Computed values

formula, space group, system, lab value, method, remark, result
Ni2AgSn, -, "(100)-oriented film, about 9 Å thick ({0001} on the underlying hexagonal axes), with Ge for the outermost Sn", -, HSE12, -, work function 4.59 eV
YCuBi2, "P4/nmm, #129", "(101) face, 8.1 Å film", -, DFT (PBEsol), -, theoretical band gap 0.00 eV
VMoPt14, "P4/mmm, #123", "neutral platinum monovacancy (site 1 of 5), 32-atom cell", -, hybrid DFT (HSE06), "doubtful: the cells may be in different spin or electronic states, so their differences needn't come from the stated change", density of states within about 0.4 eV of the Fermi level 0.666 states/eV per atom; spin polarisation near the Fermi level -22.77 %; net spin moment of the cell 1.825 μB
GeSi3, Pmmn, "(001) surface, 5.5 Å film, hydrogen-capped", -, DFT (r2SCAN), -, ionization potential 5.48 eV
LuAlO3, Pnma, "(001) surface, 7.6 Å film", -, hybrid DFT (HSE06), -, electron affinity 2.30 eV
Ag2CuSn, Pm, "Au substituting for Cu (next to 6 Ag, 2 Cu and 4 Sn), 25% Au", -, DFT (PBEsol), doubtful, density of states within about 0.4 eV of the Fermi level 0.253 states/eV per atom
Pt7Sn3, C2/m, "(100) surface, 7.6 Å film", -, DFT (r2SCAN), -, mean distance to the nearest neighbour 2.738 Å; distance between the film's outermost nuclei 5.945 Å; shortest distance between two atoms 2.709 Å
FeIrB, "Fdd2, #43", "(010) face, 9.7 Å film", -, PBEsol+DMFT, -, theoretical band gap 0.00 eV
TaMoO4, Cmmm, "(100) surface, 13.9 Å film", -, hybrid DFT (HSE06), -, theoretical band gap 0.00 eV
YGe2TaO8, I-4m2, "S substituting for O (site 1 of 2), 3.12% S", -, TM, -, onset of strong absorption (10 per μm) 4.029 eV; reflectance at 589 nm 14.89 %; refractive index at 589 nm 2.257; extinction coefficient at 589 nm 0.000; refractive index at 193 nm 2.315; extinction coefficient at 193 nm 0.998
YbPd4Pt, "Cmmm, #65", -, -, SevenNet-0 (machine-learned potential), -, volume 18.2 Å³ per atom
Sr2Ni4Ga3Sn, "C222, #21", -, -, r2SCAN+rVV10, -, density of states within about 0.4 eV of the Fermi level 0.568 states/eV per atom
CoPd4Ni3, P3m1, "(11-20) surface, 5.3 Å film", -, DFT (PBEsol), -, density of states within about 0.2 eV of the Fermi level 1.651 states/eV per atom; spin polarisation near the Fermi level -53.74 %; largest spin moment on one atom 2.027 μB
CoIn, "P6/mmm, #191", "(10-10) face, 10.4 Å film", -, r2SCAN+rVV10, -, net magnetic moment 0.82 μB per atom
B2 iron monosilicide, -, "tin-on-iron substitution, 25% Sn", -, DFT (r2SCAN), -, density of states within about 0.4 eV of the Fermi level 0.572 states/eV per atom
H4FeO2Br2, "C2/m, #12", "chromium-on-iron substitution, 1 in 5", -, hybrid DFT (HSE06), doubtful, theoretical widest gap near the Fermi level 2.589 eV
Ni4Al, "I4/m, #87", "(001) face, 7.1 Å film", -, hybrid DFT (HSE06), -, work function 4.56 eV
Nb8Fe2PdSb4, "C2, #5", -, -, DFT (r2SCAN), -, density of states within about 0.4 eV of the Fermi level 0.712 states/eV per atom
CsPdTe, "C2/m, #12", "(010) face, 4.6 Å film", -, DFT (r2SCAN), -, theoretical smallest direct gap 0.463 eV
Sc2Ni12P7, "P-6, #174", -, "a = 9.013, c = 3.59 Å (diffraction)", DFT (r2SCAN), -, lattice constant a 8.920 Å; lattice constant c 3.574 Å
W2Ru5Co, "Amm2, #38", "neutral tungsten monovacancy (site 1 of 2), 32-atom cell", -, DFT (PBEsol), -, density of states within about 0.4 eV of the Fermi level 0.957 states/eV per atom
RhGaSe3, -, "neutral selenium monovacancy (next to 1 Ga and 3 Rh) in a sheet, 20-atom cell", -, TASK, doubtful, electron affinity 4.32 eV
RbMgRhCl6, "P312, #149", -, -, HISS, -, theoretical smallest direct gap 4.518 eV
SrIr, "Pnma, #62", -, -, PET-OMat-S (machine-learned potential), -, bulk modulus 57 GPa